{"compound": "Cd₄IBr₅Cl₂", "system": "freestanding sheet", "method": "DFT (r2SCAN)", "remark": "doubtful", "electron affinity [eV]": 3.56}
{"compound": "ordered Hf₀.₅Ti₀.₅O₂", "space_group": "I-4m2, tetragonal", "system": "(100) surface, 5.8 Å film", "method": "DFT (r2SCAN)", "electron affinity [eV]": 3.88}
{"compound": "Ge3H", "system": "sheet", "method": "DFT (PBEsol)", "electron affinity [eV]": 4.02}
{"compound": "SnGeSi", "space_group": "C2/m", "system": "(110) surface, 7.9 Å film, hydrogen-capped", "method": "DFT (PBE)", "electron affinity [eV]": 3.34}
{"compound": "tungsten sulfide (WS₂)", "system": "neutral tungsten antisite on the sulfur site (W_{S}) in a sheet, 36-atom cell", "method": "DFT (PBE)", "remark": "doubtful", "electron affinity [eV]": 4.63}
{"compound": "ordered TaAs₀.₅P₀.₅", "space_group": "Imm2, orthorhombic", "system": "(010) surface, 3.4 Å film", "method": "DFT (PBE)", "electron affinity [eV]": 4.74}
{"compound": "ordered Ga₀.₅Al₀.₅N", "space_group": "R3m, rhombohedral", "system": "(11-20) surface, 9.4 Å film", "method": "DFT (PBEsol)", "electron affinity [eV]": 3.70}
{"compound": "rock-salt NaCl", "space_group": "Fm-3m", "system": "(001) surface, 8.4 Å film", "method": "vdW-DF-cx", "electron affinity [eV]": 1.12, "lab value": "NaCl (Fm-3m): electron affinity 0.8 eV (published photoelectric threshold minus luminescence-excitation gap)"}
{"compound": "diamond-cubic Ge", "space_group": "Fd-3m, cubic", "system": "(111) surface, 6.7 Å film, hydrogen-capped", "method": "hybrid DFT (HSE06)", "electron affinity [eV]": 3.78}
{"compound": "zinc-blende SnC", "space_group": "F-43m, cubic", "system": "(110) surface, 10.7 Å film, hydrogen-capped", "method": "DFT (PBEsol)", "electron affinity [eV]": 2.80}
{"compound": "ordered Mg₀.₂₅Zn₀.₇₅O", "space_group": "P3m1, trigonal", "system": "(11-20) surface, 8.0 Å film", "method": "DFT (LDA)", "electron affinity [eV]": 4.39}
{"compound": "Cd2AsPSe6", "space_group": "R3", "system": "sheet, 4 layers", "method": "rVV10", "remark": "doubtful", "electron affinity [eV]": 5.19}
{"compound": "In₂BiSbTe₆", "system": "freestanding sheet", "method": "revTPSS", "remark": "doubtful", "electron affinity [eV]": 5.15}
{"compound": "ordered In₀.₅Ga₀.₅Se", "space_group": "R3m, rhombohedral", "system": "freestanding sheet, 1 layer", "method": "r2SCAN+D3(BJ)", "remark": "doubtful", "electron affinity [eV]": 4.02}
{"compound": "rutile HfO₂", "space_group": "P4₂/mnm, tetragonal", "system": "(001) surface, 4.9 Å film", "method": "DFT (PBE)", "electron affinity [eV]": 2.25, "lab value": "HfO2 (phase not stated): electron affinity 2.7 eV"}
{"compound": "Ga2TeSe", "system": "sheet", "method": "DFT (r2SCAN)", "remark": "doubtful", "electron affinity [eV]": 3.67}
{"compound": "barium tin fluoride (BaSnF₄)", "space_group": "P4/nmm, tetragonal", "system": "freestanding sheet, 2 layers", "method": "PBEsol+D3", "electron affinity [eV]": 2.18}
{"compound": "SnGeSeTe", "space_group": "R3m, rhombohedral", "system": "(11-20) surface, 4.2 Å film", "method": "DFT (r2SCAN)", "electron affinity [eV]": 3.84}
{"compound": "CaGa2As2", "space_group": "R-3m", "system": "(11-20) surface, 8.1 Å film", "method": "PW91", "electron affinity [eV]": 3.53}
{"compound": "ordered Mg₀.₅Zn₀.₅Se", "space_group": "R3m, rhombohedral", "system": "(11-20) surface, 4.1 Å film", "method": "DFT (PBE)", "electron affinity [eV]": 3.39}
{"compound": "BN", "space_group": "P-6m2, hexagonal", "system": "freestanding sheet, 1 layer", "method": "DFT (r2SCAN)", "electron affinity [eV]": 0.81, "lab value": "BN (cubic, F-43m): electron affinity -0.3 eV"}
{"compound": "CdPbSeTe", "space_group": "R3m, rhombohedral", "system": "(11-20) surface, 8.5 Å film", "method": "r2SCAN+rVV10", "electron affinity [eV]": 3.84}
{"compound": "BiNbTe4", "space_group": "Pmn21", "system": "(100) surface, 3.8 Å film", "method": "DFT (PBEsol)", "electron affinity [eV]": 4.03}
{"compound": "beta-Ge3N4", "space_group": "P63/m", "system": "(0001) surface, 7.7 Å film", "method": "RPBE+D3", "electron affinity [eV]": 4.90}